First-principles data

With r2SCAN+D3(BJ), we obtain for CdSbO2F [P21/m] (+1% biaxial strain in the (100) plane) a lowest optical-branch frequency at the BZ center (negative for an imaginary mode) of 24.99 cm^-1.
Calculations on Ba2PtO4 [Cmmm] with MACE-MPA-0 (machine-learned potential) yield a Voigt–Reuss–Hill shear modulus of 32.90 GPa, an E_VRH of 86.21 GPa, a Poisson's ratio νH in the Hill approximation of 0.310, an isotropic aggregate VP of 4.362 km s⁻¹, a vt (polycrystal) of 2.288 km s⁻¹ and an elastic Debye temperature θD of 280.0 K.
With DFT-r2SCAN, we obtain for GaAlP2 [P-4m2] (+0.5% biaxial strain in the (001) plane) a strain along the (001) plane normal of -0.457 %.
Calculations on MgHg3SSe2Te [Cm] with DFT (LDA) yield a calculated band gap of 0.00 eV.
Calculations on In3GaP3Sb [Pmm2] with PET-OMAD-S (machine-learned potential) yield a bulk elastic modulus of 59 GPa.
With DFT-PBEsol, we obtain for GaAl3N3As [Pm] an average DOS within approximately ±0.2 eV of the Fermi level of 0.103 states/eV per atom, a Voigt–Reuss–Hill shear modulus of 66.98 GPa, an E_VRH of 172.2 GPa, a Poisson's ratio νH in the Hill approximation of 0.285, a calculated Vickers hardness (empirical relation) of 10.12 GPa and an isotropic aggregate VP of 7.281 km s⁻¹.
With HISS, we obtain for Ti2Ir3Al [P4/mmm] (remark: without LO-TO splitting) a highest phonon wavenumber at q = 0 (without LO–TO splitting) of 403 cm^-1.
With PET-OMAD-S (machine-learned potential), we obtain for Ga3AlPAs3 [R3m] (under biaxial strain of +1.2% in the (11-20) plane) a lowest optical-branch frequency at the BZ center (negative for an imaginary mode) of 46.95 cm^-1.
Calculations on BaSiP2O8 [C2/m] (uniaxial strain ε = -3% along [010]) with B3LYP yield a calculated band gap of 7.63 eV.
In the lab, unstrained FeV (Pm-3m) shows a volume of 12.32 Å³/atom (diffraction). With rSCAN, we obtain for FeV [Pm-3m] (-1% biaxial strain in the (001) plane) (remark: doubtful) an atomic volume of 12.4 Å³ per atom.
When unstrained Li3N (P6/mmm) is measured, the band gap is 2.2 eV (300 K). Calculations on Li3N [Pm-3m] (+1% uniaxial strain along [001]) with DD-r2SCANH yield a calculated band gap of 2.23 eV.
Calculations on brownmillerite-type Sr2In2O5 (uniaxial strain ε = +0.8% along [100]) with DFT-PBEsol (remark: without LO-TO splitting) yield a highest phonon wavenumber at q = 0 (without LO–TO splitting) of 670 cm^-1.